In experiments on TiSi2 (Fddd), the plasma energy is 4.2 eV (Drude fit to optical constants). We ran r²SCAN, from the optical spectrum on C54 TiSi2 [Fddd] and found that its intraband plasma energy ħω_p is 5.32 eV.
We ran r²SCAN+rVV10, from the optical spectrum on RbHf2Se6 [Immm] (wavelength: 633, thickness: 10) and found that its intraband plasma energy ħω_p is 4.41 eV.
When the titanium platinum nitride Ti₃PtN [R3̄c, No. 167] is calculated with r²SCAN+rVV10, from the optical spectrum, the intraband plasma energy ħω_p is 2.22 eV.
We ran r²SCAN, from the optical spectrum on silver antimony ditelluride [R3̄m, No. 166] and found that its intraband plasma energy ħω_p is 2.76 eV.
We ran r²SCAN, from the optical spectrum on La3ZnGa2 [P-3m1] and found that its intraband plasma energy ħω_p is 2.92 eV.
When the silver antimonide AgSb₃ [R3̄m, No. 166] is calculated with r²SCAN+rVV10, from the optical spectrum, the intraband plasma energy ħω_p is 7.86 eV.
We ran r²SCAN, from the optical spectrum on the indium zirconium telluride InZr₂Te₄ [C2/m, No. 12] and found that its intraband plasma energy ħω_p is 2.58 eV.
When MnCuAl₂ intermetallic [P4/mmm, No. 123] is calculated with r²SCAN, from the optical spectrum, the intraband plasma energy ħω_p is 4.63 eV.
We ran r²SCAN, from the optical spectrum on ThCu₃ intermetallic [Cmcm, No. 63] and found that its intraband plasma energy ħω_p is 4.57 eV.
When the iron cobalt boride Fe₂CoB₂ [P4/mbm, No. 127] is calculated with r²SCAN, from the optical spectrum, the intraband plasma energy ħω_p is 4.62 eV.
When the silver tin selenide AgSn₂Se₃ [P3̄m1, No. 164] is calculated with r²SCAN+rVV10, from the optical spectrum, the intraband plasma energy ħω_p is 4.25 eV.
When tungsten hemiboride [I4/mcm, No. 140] is calculated with r²SCAN, from the optical spectrum, the intraband plasma energy ħω_p is 6.12 eV.